{"formula": "ordered Cd0.6Zn0.4S (100)", "sg": "C2", "case": "thickness t = 17.9 Å", "xc": "EV93", "ionization potential (IP) [eV]": 5.7}
{"formula": "Cr2TaNbC4", "sg": "R-3m", "case": "(11-20) surface, 7.7 Å film", "xc": "HISS", "electronic density of states near the Fermi level (within about 0.2 eV) [states/eV per atom]": 0.241, "spin polarization near the Fermi level [%]": 38.92, "maximum local spin moment [μ_B]": 2.823}
{"formula": "TaNb2Ag6", "sg": "R-3m", "xc": "SOGGA", "computed band gap E_g [eV]": 0.0}
{"formula": "SrNiAl2", "sg": "R3m", "xc": "LDA", "electronic density of states near the Fermi level (within about 0.4 eV) [states/eV per atom]": 0.584}
{"formula": "CsLi2BiBr6", "sg": "R-3", "case": "Ni_{Li} defect, 1 of 6 replaced", "xc": "PBEsol", "lattice parameter a [Å]": 6.906, "c-axis length [Å]": 25.83, "average nearest-neighbor distance at the 6-coordinate dopant site [Å]": 2.603, "relative change in volume per atom [%]": -0.627}
{"formula": "Rh3Co3Al2", "sg": "Pm", "xc": "HSE06", "electronic density of states near the Fermi level (within about 0.4 eV) [states/eV per atom]": 0.260, "spin polarization near the Fermi level [%]": -14.21, "maximum local spin moment [μ_B]": 2.355}
{"formula": "ordered Sr0.2Ca0.8O (010)", "sg": "C2/m", "case": "thickness t = 5.1 Å", "xc": "HSE06", "ionization potential (IP) [eV]": 3.9}
{"formula": "Ca5ZnO6", "sg": "C2/m", "case": "Na_{Ca} defect (site 3 of 3), 1 of 20 replaced", "xc": "r2SCAN+D4", "net spin magnetization integrated over the cell [μ_B]": 1, "maximum local spin moment [μ_B]": 0.078}
{"formula": "Mo2V3Co", "sg": "R-3m", "xc": "r2SCAN+rVV10", "remark": "doubtful: the reference from which the result counts may be unsound", "ΔE_f [eV per atom]": 0.0}
{"formula": "ordered Hf0.6Zr0.4C (110)", "sg": "I4/mmm", "case": "thickness t = 6.9 Å", "xc": "r²SCAN", "surface energy [J/m²]": 1.8}
{"formula": "B8 aluminum phosphide", "case": "V_{Al}^{0} defect, 72-site supercell, μ_P at the P-rich limit", "xc": "MACE-MPA-0 (machine-learned potential)", "E_f [eV]": 1.2}
{"formula": "Sr3NiAu", "sg": "C2/m", "case": "(010) surface, 8.2 Å film", "xc": "r2SCAN+rVV10", "work function [eV]": 2.5}
{"formula": "Pt3In2", "sg": "P63/mmc", "case": "Bi_{In} defect (site 3 of 3), 1 of 16 replaced", "xc": "r²SCAN", "lattice parameter a [Å]": 5.619, "c-axis length [Å]": 13.94, "average nearest-neighbor distance at the 9-coordinate dopant site [Å]": 2.844, "relative change in volume per atom [%]": 0.999}
{"formula": "AuGa", "sg": "Pnma", "case": "Al_{Ga} defect, 1 of 16 replaced", "xc": "PBEsol", "electronic density of states near the Fermi level (within about 0.4 eV) [states/eV per atom]": 0.263}
{"formula": "Ag3In", "sg": "P63/mmc", "xc": "r²SCAN", "volume [Å^3/atom]": 18, "measured": "Ag3In (Pm-3m): volume = 17.79 Å³/atom (diffraction)"}
{"formula": "antiperovskite MgCo3C", "case": "In_{Mg} defect, x_In = 25%", "xc": "HSE06", "remark": "doubtful: the cells may be in different spin or electronic states, so their differences needn't come from the stated change", "electronic density of states near the Fermi level (within about 0.4 eV) [states/eV per atom]": 0.442, "spin polarization near the Fermi level [%]": -66.95, "net spin magnetization integrated over the cell [μ_B]": 19.21, "maximum local spin moment [μ_B]": 1.742}
{"formula": "AuSbTe2", "sg": "Cmmm", "case": "Au_{i}^{0} defect, 32-site supercell", "xc": "HSE06", "electronic density of states near the Fermi level (within about 0.4 eV) [states/eV per atom]": 0.381}
{"formula": "scheelite lutetium phosphate (001)", "case": "thickness t = 13.7 Å", "xc": "r2SCAN+rVV10", "electron affinity (EA) [eV]": 1.9}
{"formula": "In4GaP3Sb2", "sg": "I-4m2", "case": "neutral Sb vacancy, 30-atom cell, from the pure elements", "xc": "PET-MAD-S 1.6+D3(BJ) (machine-learned potential)", "E_f [eV]": 1.3}
{"formula": "Na2PdCl6", "sg": "R-3", "case": "sheet, 1 layer", "xc": "PBEsol+DMFT", "computed band gap E_g [eV]": 2.5}
{"formula": "CsHF", "sg": "C2/m", "case": "V_{F}^{0} defect, 24 atoms per supercell, pure elements as reference", "xc": "HSE06", "remark": "doubtful: it includes the strain energy of another functional's geometry", "E_f [eV]": 6.1}
{"formula": "Ag2PdO2", "sg": "C2/m", "xc": "HSE06", "ΔE_f [eV per atom]": -0.2}
{"formula": "Zr5C4N", "sg": "C2/m", "case": "Si_{C} defect (site 2 of 2), 1 of 12 replaced", "xc": "PBEsol", "electronic density of states near the Fermi level (within about 0.4 eV) [states/eV per atom]": 0.217}
{"formula": "CuI2Br (001)", "sg": "P21/m", "case": "thickness t = 10.3 Å", "xc": "r²SCAN", "average nearest-neighbor distance ⟨d_NN⟩ [Å]": 2.494, "slab thickness between the outermost nuclei [Å]": 9.058, "minimum nearest-neighbour distance [Å]": 2.398}